Simulation summary

Within DFT-PBEsol, tetragonal ZnV2O4 is found to have a mean atomic volume of 10.3 Å^3/atom. As measured, ZnV2O4 (Fd-3m) has a volume of 10.62 Å³/atom (diffraction).

LaZn3Si2 [P6/mmm] was studied in DFT-PBE, where its mean atomic volume equals 18.5 Å^3/atom.

wurtzite lithium fluoride [P63mc] was studied in DFT-PBEsol, where its mean atomic volume equals 10.1 Å^3/atom. As measured, LiF (Fm-3m) has a volume of 8.17 Å³/atom (diffraction).

BN [P-6m2] (-3% uniaxial strain along [11-20]) was studied in DFT (LDA), where its mean atomic volume equals 8.5 Å^3/atom. Experimentally, unstrained BN (F-43m) has a volume of 5.91 Å³/atom (diffraction).